Simulation summary

1. anatase-type ZrO2 (I41/amd), spin-restricted: r2SCAN average volume per atom 14.4 Å^3/atom [experimental value: ZrO2 (P21/c): volume 11.73 Å³/atom (298 K, diffraction)]
2. Pb5O4 (Pmmn): r2SCAN+rVV10 average volume per atom 21.2 Å^3/atom
3. VCa4O5 (R-3m): r2SCAN average volume per atom 12.8 Å^3/atom
4. V2Ta4CaSr6O21 (C2): r2SCAN average volume per atom 12.7 Å^3/atom